- SnZrHfS6 (R3), at 2 GPa: PET-OMAD-S+D3(BJ) (machine-learned potential) volume 19.9 Å³ per atom
- AlScN2 (P4/mmm), -2.4% biaxial strain in the (001) plane: PET-MAD-S 1.6 (machine-learned potential) volume 9.6 Å³ per atom
- BiLiOSe (P4/nmm), -2.25% biaxial strain in the (001) plane: PBEsol volume 17.0 Å³ per atom
- chalcopyrite CdSiAs2: MACE-MPA-0 (machine-learned potential) volume 24.8 Å³ per atom
- Al3InAsSb3 (Cm): r2SCAN+D3(BJ) volume 28.5 Å³ per atom
- Ag2MgSiTe4 (I-42m), -2% biaxial strain in the (100) plane: PBEsol volume 30.0 Å³ per atom
- Mn2NiPt9 (P-3m1): r2SCAN volume 14.8 Å³ per atom
- Ba2SH2 (P-3m1), at 4.5 GPa: PBEsol volume 22.4 Å³ per atom
- SrIrGe2 (R-3m): HSE06 volume 21.2 Å³ per atom
- MoTiSSe3 (P3m1), -0.8% biaxial strain in the (0001) plane: HSE06+D3(BJ) volume 18.8 Å³ per atom
- Y2Co2CSi2 (C2/m), at 1.5 GPa: PET-OMat-S (machine-learned potential) volume 15.1 Å³ per atom
- NbSi2 (Cmcm): MS-PBEl volume 14.9 Å³ per atom; vs experimental value: NbSi2 (P6222): volume 14.60 Å³/atom (diffraction)
- Ni2CoMn3 (P4/mmm): MEAM (force field) volume 11.6 Å³ per atom
- In2Ba2O5 (C2/m): r2SCAN+D3(BJ)-ATM volume 17.0 Å³ per atom; vs experimental value: In2Ba2O5 (Ima2): volume 16.97 Å³/atom (diffraction)
- V2GaAlO8 (C2/m): PET-OMAD-S (machine-learned potential) volume 11.1 Å³ per atom
- RuNiCaGe2 (I-4m2): HSE06 volume 17.1 Å³ per atom
- stannite Cu2ZnGeSe4 (I-42m): CHGNet 0.3.0+D3(BJ) (machine-learned potential) volume 21.4 Å³ per atom; vs experimental value: volume 21.73 Å³/atom (diffraction)
- Cd2Zn3S3Te2 (R3m): r2SCAN volume 25.3 Å³ per atom
- NbYGe (P4/nmm): PET-OMat-S (machine-learned potential) volume 21.4 Å³ per atom
- LuTi2Al3Ga (Fmm2): r2SCAN+SOC volume 17.6 Å³ per atom
- Ag4TeS7 (P1), +3.6% biaxial strain in the (001) plane: PET-OMat-S (machine-learned potential) volume 25.2 Å³ per atom
- ZnSc2La (P4/mmm): r2SCAN+D3(BJ)-ATM volume 24.3 Å³ per atom
- hexagonal close-packed Rh, at 12 GPa: PBEsol volume 13.1 Å³ per atom; vs experimental value: Rh (Fm-3m) at ambient pressure: volume 13.75 Å³/atom (diffraction)
- AgCuHgSnTe4 (I-4), at 8 GPa: WC volume 27.5 Å³ per atom
- WVSi2C4 (P3m1): MS-PBEl volume 11.2 Å³ per atom
- In2Ga2AlN5 (I-4m2): r2SCAN volume 12.7 Å³ per atom
- CdMg3STe3 (R3m): r2SCAN volume 31.1 Å³ per atom
- Sr4N2BrI (R-3m): LDA volume 24.1 Å³ per atom
- GaV3O6 (R3): MACE-MPA-0 (machine-learned potential) volume 10.5 Å³ per atom
- HfZnN2 (P3m1), +3% uniaxial strain along [0001]: PET-MAD-S 1.6 (machine-learned potential) volume 12.2 Å³ per atom
- GaInAs2 (P3m1): LDA volume 24.9 Å³ per atom
- ZnAuPdZr (F-43m): r2SCAN volume 17.1 Å³ per atom